Experiment gives VO2 (C2/m) a volume of 11.42 Å³/atom (diffraction).
Task: estimate the PET-OMat-S (machine-learned potential) result for VO2(B) (C2/m).
Answer: V/N 12 A^3/atom

Q: What does PBE give for ordered Sc0.5In0.5N (R-3m)?
A: The static dielectric constant κ is 49.

As measured, unstrained SiC (4H, P63mc) has a hole mass of 1 m_e (300 K).
Q: What does PBE give for 4H-SiC (P63mc) (+3% biaxial strain in the (0001) plane, other dimensions held)?
A: The hole effective mass m_h* harmonically averaged over directions is 0.521 mₑ, the strain energy per atom is 32.22 meV/atom and the average in-plane stress (tensile positive) is 15.42 GPa.

Task: estimate the PBEsol result for Mo5B6 (Cmmm) (-1.5% biaxial strain in the (001) plane).
Answer: largest Mo–ligand distance in the first coordination shell 2.461 angstrom and lattice strain Δd/d_0 of the (001) planes 1.334 %

Q: What does PBE give for LaInBi (I41md)?
A: The lattice parameter a is 4.428 angstrom, the c lattice constant is 20.40 angstrom, the D_calc is 7.685 g/cm³ and the ⟨d_NN⟩ is 3.142 angstrom.

Task: estimate the LAK result for NbMoO5 (Amm2).
Answer: near-Fermi-level density of states (DOS, window half-width ≈ 0.2 eV) 0.115 states/eV per atom, spin polarisation near the Fermi level 76.66 % and largest on-site spin moment 0.950 Bohr magnetons

Task: estimate the PBE result for a 2D sheet of AlIn4GaTe3Se3 (remark: doubtful).
Answer: VBM depth below vacuum 5.5 eV

Q: What does r²SCAN give for LaGdV2O6 (P4/mmm) (remark: not the ground state; doubtful)?
A: The near-Fermi-level density of states (DOS, window half-width ≈ 0.2 eV) is 0.872 states/eV per atom, the spin polarisation near the Fermi level is 33.86 % and the largest on-site spin moment is 6.949 Bohr magnetons.

Task: estimate the LDA result for Pb2LaTaO6 (C2/m).
Answer: average electron effective mass 0.36 mₑ

Task: estimate the PBE result for ordered Hf0.5Ti0.5O2 (P-3m1) (on the lattice of HfSiO4).
Answer: hole effective mass m_h* harmonically averaged over directions 1.387 mₑ

Q: What does SevenNet-0+D3(BJ) (machine-learned potential) give for PbZrO2I2 (P4mm)?
A: The formation energy from the elements is -1.9 eV/atom.

Q: What does PBE give for Al3AsSb2 (P-4m2) (+2.25% uniaxial strain along [001], other dimensions held)?
A: The hole effective mass m_h* harmonically averaged over directions is 0.158 mₑ, the strain energy per atom is 3.533 meV/atom and the σ_uniaxial (tensile > 0) is 1.830 GPa.

Q: What does rev-vdW-DF2 give for Pb4SSe3 (Pmm2)?
A: The V/N is 29 A^3/atom.

Experimentally, Rb2KMnF6 (I4/mmm) has a = 6.101, c = 9.16 Å (tetragonal distorted elpasolite).
Q: What does PBE+U give for Rb2KMnF6 (I4/mmm)?
A: The lattice parameter a is 6.290 angstrom and the c lattice constant is 9.340 angstrom.

Task: estimate the PET-OMAD-S (machine-learned potential) result for ordered TiGe0.25Si1.75 (C2) (+3% uniaxial strain along [001]).
Answer: strain energy per atom 12.23 meV/atom and σ_uniaxial (tensile > 0) 8.913 GPa

Task: estimate the PBEsol result for Ba2ZrSnO6 (P4/mmm) (+1% biaxial strain in the (001) plane, other dimensions held).
Answer: ⟨d_NN⟩ 2.255 angstrom, minimum first-shell distance around Sn 2.052 angstrom and largest Sn–ligand distance in the first coordination shell 2.108 angstrom